Computed values

monoclinic AsPS4Ti4 in P2/m by HISS => electronic density of states near the Fermi level (within about 0.4 eV) 0.345 states/eV per atom
tetragonal Ti-Ta compound TiTa7 in P4/mmm by SevenNet-l3i5 (machine-learned potential) (remark: without LO-TO splitting) => ω_max(Γ) 185 1/cm
trigonal C4MoNbSi2 in P3m1, at a pressure of 4 GPa by DFT (PBEsol) (remark: without LO-TO splitting) => ω_max(Γ) 777 1/cm
CuAu-ordered GaAlN2 in P-4m2, at 7.5 GPa by PBE0 => theoretical electronic band gap 5.19 eV
tetragonal KInTe2 (potassium indium telluride) in I-4m2 by r2SCAN meta-GGA => E_form -0.84 eV per atom
CaSnN2 in I-42d by mBEEF (remark: doubtful: it includes the strain energy of another functional's geometry) => E_form -0.49 eV per atom
orthorhombic ordered Sn0.2Si0.8C in Imm2 by HSE06 hybrid DFT => CBM effective mass 0.29 m0
trigonal BaPtBiO6 (barium platinum bismuth oxide) in P312, uniaxial strain ∥ [11-20]: -1% by r2SCAN meta-GGA => electronic density of states near the Fermi level (within about 0.2 eV) 0.872 states/eV per atom, strain energy Es 0.448 meV/atom, axial stress under uniaxial loading (tensile positive) -0.853 GPa
scheelite-type ScVO4 in I41/a by PET-MAD-S 1.6 (machine-learned potential) => mean atomic volume 10.5 Å3/atom; vs experimental value: ScVO4 (I41/amd): volume 11.79 Å³/atom (296 K, diffraction)
2H-WS2 in P63/mmc, +1% uniaxial strain along [1-100] by r2SCAN+D3(BJ) => avg. transverse strain εT -0.175 %
MgHg2SSe2 in P3m1 by r2SCAN meta-GGA => theoretical density 7.773 g/cm³, average nearest-neighbor distance 2.759 Å, lattice parameter along the a axis 3.947 Å, lattice constant c 9.747 Å, mean distance between the mercury site and the 6 closest atoms 2.847 Å
GaAl2BAs4 in P3m1 by DFT (PBEsol) (remark: without LO-TO splitting) => ω_max(Γ) 610 1/cm
V5Ru in Cmmm by DFT (PBEsol) => lowest q = 0 optical phonon frequency ν_opt (minus sign if imaginary) 155.6 1/cm, electron-phonon coupling constant λ 0.506, electron MFP at 300 K 5.471 nm
monoclinic GeSiSnSr2 in Pm by PET-MAD-S 1.6 (machine-learned potential) => lowest q = 0 optical phonon frequency ν_opt (minus sign if imaginary) 51.42 1/cm
tetragonal W-Ir-Rh compound W2IrRh in P4/mmm by HSEsol => single-crystal elastic constant C13 236.8 GPa, single-crystal elastic constant C33 643.3 GPa, single-crystal elastic constant C44 251.4 GPa, Poisson's ratio from the Hill-averaged bulk and shear moduli 0.260, longitudinal wave speed cL in a polycrystal 5.837 km s⁻¹, aggregate shear-wave velocity VS 3.325 km s⁻¹
rhombohedral Hf-Zr-Au-Sn compound Hf3Zr3AuSn in R3 by DFT (PBEsol) => bulk elastic modulus 125 GPa
monoclinic ordered PbSbO2I0.5Br0.5 in Pm by r2SCAN+rVV10 => harmonic average of the effective mass of holes over crystal directions 1.167 m0, alloy formation enthalpy from the P21/m parent compounds PbSbO2I and PbSbO2Br 4.178 meV/atom
orthorhombic ordered Cs2MgPbAs1.5P0.5 in Fmm2 by DFT (PBEsol) (remark: without LO-TO splitting) => ω_max(Γ) 221 1/cm
trigonal ordered In0.5Ga0.5Sb0.25As0.75 in P3m1 by HISS+SOC (remark: doubtful) => theoretical Eg (direct) 0.259 eV
Zr2Co in I4/mcm by DFT-LDA => E_form -0.29 eV per atom; vs experimental value: formation enthalpy -79.19 kJ/mol (298 K, direct synthesis calorimetry)
rhombohedral La-Ni-Cu-Ga compound LaNiCuGa in R3m, uniaxial strain ∥ [1-100]: +1.5% by r2SCAN+rVV10 => mean atomic volume 18.7 Å3/atom
monoclinic AgAlS2 (silver aluminum sulfide) in C2 by DFT-LDA => theoretical electronic band gap 1.23 eV; vs experimental value: AgAlS2 (chalcopyrite, I-42d): band gap 3.13 eV
Ir2CuAl in P4mm by DFT (PBEsol) => mean atomic volume 13.1 Å3/atom
Zn3WN4 in I-42m, -3% biaxial strain in the (100) plane by DFT-LDA => mean atomic volume 11.4 Å3/atom
tetragonal Ba-Sc-Ag compound BaSc2Ag3 in P4/mmm, keeping the BaY2Ag3 lattice by r2SCAN meta-GGA => average nearest-neighbor distance 3.118 Å, mean distance between the scandium site and the 14 closest atoms 3.345 Å
tetragonal Bi2OS2 in P4/nmm, under +4.5% shear between [001] and [100] by HSE12+SOC => theoretical electronic band gap 0.70 eV; vs experimental value: Bi2OS2 (P4/nmm): optical gap 0.99 eV (from a Tauc plot that assumes a direct transition, at an unstated temperature, by diffuse reflectance, on a powder)
tetragonal ordered MgTe0.5Se0.5 in P4/mmm, 1/1 superlattice by DFT (PBEsol) => E_form -0.99 eV per atom
Sr2Sb2O2S3 in C2/m, +2.4% biaxial strain in the (001) plane by BEEF-vdW => theoretical electronic band gap 1.16 eV; vs experimental value: unstrained Sr2Sb2O2S3 (P21/c): band gap 2.44 eV (powder, diffuse reflectance)
rhombohedral Al4C3, (10-10) plane strained biaxially by -1% by TASK => theoretical electronic band gap 1.90 eV; vs experimental value: unstrained Al4C3 (R-3m): band gap 2.0 eV (approximate value)
Ba3MgO4 in Cmmm by r2SCAN+D3(BJ) => CBM effective mass 0.56 m0
monoclinic AsB3PSb in Cm, uniaxial strain ∥ [100]: -0.8% by DFT (PBEsol) => lowest q = 0 optical phonon frequency ν_opt (minus sign if imaginary) 145.4 1/cm, direction-averaged lattice contribution to the thermal conductivity at 300 K 157.4 W/(m·K), lattice thermal conductivity (κxx + κyy + κzz)/3 at 300 K with one isotope per element 180.2 W/(m·K)
AgAlSe2 in P3m1, +0.75% uniaxial strain along [1-100] by HSE06 hybrid DFT => mean atomic volume 21.5 Å3/atom; vs experimental value: unstrained AgAlSe2 (I-42d): volume 23.83 Å³/atom (diffraction)